Calculated properties

GFN1-xTB (tight binding) run on InN (F-43m), at 10 GPa finished: atomic volume = 15.7 Å³ per atom; vs experimental value: InN (P63mc) at ambient pressure: volume 15.39 Å³/atom (diffraction)